Simulation summary

When C24H18NPS (P-1) at ambient pressure is measured, the volume is 10.67 Å³/atom (293 K, diffraction). Calculations on triclinic C24H18NPS (No. 2) (at a pressure of 1 GPa) with rVV10 yield a V/N of 9.6 A^3/atom.
With GGA-PBEsol, we obtain for NaLu2NbO6 (P21/c) a crystal density of 7.596 g cm⁻³, an average nearest-neighbor distance ⟨d_NN⟩ of 2.035 Å, a lattice parameter along the a axis of 5.319 Å, a length of lattice vector b of 5.612 Å, a c of 9.680 Å and an interaxial angle β in the conventional cell of 121.8 °.